First-principles data

According to PBE+D3(BJ), cubic In4NP3 (space group P-43m, no. 215) (remark: doubtful: it includes the strain energy of another functional's geometry) has an energy of mixing from InP and InN in the F-43m structure of 92.56 meV/atom.
According to WC, a (110)-oriented cubic V surface (space group Im-3m, no. 229) (thickness t = 12.7 Å) (remark: doubtful: it includes the strain energy of another functional's geometry) has a surface energy of 2.59 J/m2. Experiment gives V (bcc, Im-3m) a mean surface energy of 2.5 J/m².
According to rSCAN, Pb2SeS (space group P4/mmm) has a highest zone-centre vibration of the computed cell of 95.86 cm⁻¹ and an energy of mixing from PbS and PbSe in the Fm-3m structure of 13.75 meV/atom.
At the HSE06@PBE level, a two-dimensional crystal of orthorhombic Br2Pb (space group Cmce, no. 64) (thickness 1 layer) shows a theoretical smallest direct gap of 4.030 eV. When bulk Br2Pb (Pnma) is measured, the band gap is 4.1 eV (8 K, two-photon excitation spectroscopy).